Compound  Space group  Functional  Result  expt.
hexagonal perovskite BaNiO₃  -  r2SCAN+U+rVV10  average volume per atom 13.0 Å³ per atom  volume 13.20 Å³/atom (diffraction)
pyrochlore Y2Hf2O7  Fd-3m  PBE0  computed minimum vertical gap between the valence and conduction bands 5.54 eV; mass per unit volume 7.53 g/cm^3; formation energy ΔE_cp relative to the most competing phases 38 meV per atom  -
In5P3Te3  Pmm2  r2SCAN  formation energy -0.39 eV atom⁻¹  -
Ca₃Ni₄Si₄  Immm  PBEsol  average volume per atom 16.8 Å³ per atom  -